At the r²SCAN level, a neutral oxygen vacancy defect (VO) (site 1 of 6) in ZrHf3O8 in Amm2 (24 atoms/cell) shows a maximum change in position of a host atom of 0.130 Å.
At the PBE+D3(BJ) level, a sheet of SnZrSe4 in C2/m (1 ML) shows a cleaving energy of 0.38 J m⁻².
According to GGA-PBEsol, a neutral nitrogen self-interstitial (N_i) in In2ScYN4 in Pmmm (32 atoms/cell) has a net spin magnetization integrated over the cell of 1 μ_B and a maximum spin magnetic moment on a single atom of 0.151 μ_B.
According to GGA-PBE, a neutral gallium vacancy defect (Va_Ga) (next to 8 Ga, 2 Nb and 2 V) in Ga6VNb in C2/m (24-atom cell, chemical potentials of the pure elements) (remark: doubtful: it includes the strain energy of another functional's geometry) has a defect formation enthalpy ΔHf of 0.84 eV.
According to HSE, chlorine on the sulfur site (ClS) (site 4 of 5) in ZrHf2S5Se in P3m1 (site fraction 1/20) has a calculated largest gap near EF of 1.065 eV and a calculated E_LUMO − E_HOMO of 0.000 eV.
In experiments on bulk SrTe (Fm-3m), the smallest direct gap is 3.6 eV (optical spectroscopy). At the LAK level, the (110) surface of rock-salt SrTe in Fm-3m (11.9 Å film) shows a calculated electronic band gap of 1.79 eV.
At the GGA-PBE level, a sheet of Ta2PdTe3Se3 shows a formation enthalpy of -0.50 eV atom⁻¹.
Experimentally, bulk CuAl2 (CuAl2 type, I4/mcm) has a band gap of 0 eV (a metal, no gap). According to PBEsol+D3(BJ), the (110) face of fluorite-type CuAl2 in Fm-3m (thickness t = 6.1 Å) has a calculated electronic band gap of 0.00 eV.
According to GGA-PBE, KRbAgAlF6 in F-43m has an electron effective mass of 0.54 m_0.
At the PW91 level, the (110) surface of TaWMo2 in Fm-3m (9.1 Å film) (remark: doubtful: it includes the strain energy of another functional's geometry) shows a surface energy per unit area of 2.93 J m⁻².
At the PBE+D3 level, a (111) film of Al3Li (about 12 Å thick, with magnesium in place of the outermost aluminum) shows an electron work function of 3.86 eV.
According to GGA-PBE, antimony on the selenium site (SbSe) (site 2 of 3) in W2SSe3 in P3m1 (site fraction 1/12) (remark: doubtful) has a net spin magnetization integrated over the cell of 0.272 μ_B and a maximum spin magnetic moment on a single atom of 0.056 μ_B.
At the PBE+D3(BJ) level, a sheet of GaTlSeTe in P-3m1 (3 layers thick) shows a near-Fermi-level density of states (DOS, window half-width ≈ 0.2 eV) of 0.129 states/eV per atom.
According to PBE+D3(BJ), a neutral Ga vacancy in GaAlP2 in R3m (28-atom cell, from the pure elements) (remark: doubtful: it includes the strain energy of another functional's geometry) has a defect formation enthalpy ΔHf of 3.14 eV.
According to DFT-LDA, a (110) film of HgS (film thickness ~12 Å) has an ionisation energy of 5.73 eV.
At the r²SCAN level, the (001) face of CrB in Cmcm (thickness t = 8.7 Å) shows a magnetic moment per atom of 0.25 Bohr magnetons per atom.